Benchmark for CsSb (P212121)

### Density
| source | value | notes |
|---|---|---|
| r2SCAN+rVV10 | 4.57 g/cm³ | calculated |
| r2SCAN+D3 | 4.53 g/cm³ | calculated |
| lab | 4.58 g/cm³ | X-ray |

### Band gap
| source | value | notes |
|---|---|---|
| r2SCAN+D3 | 0.83 eV | calculated |
| HSE | 1.12 eV | calculated |
| G0W0 with spin-orbit coupling | 1.42 eV | calculated |
| r2SCAN+rVV10 | 0.81 eV | calculated |
| lab | 0.8 eV | - |

### Volume
| source | value | notes |
|---|---|---|
| r2SCAN+rVV10 | 46.26 Å³/atom | calculated |
| r2SCAN+D3 | 46.7 Å³/atom | calculated |
| lab | 46.16 Å³/atom | diffraction |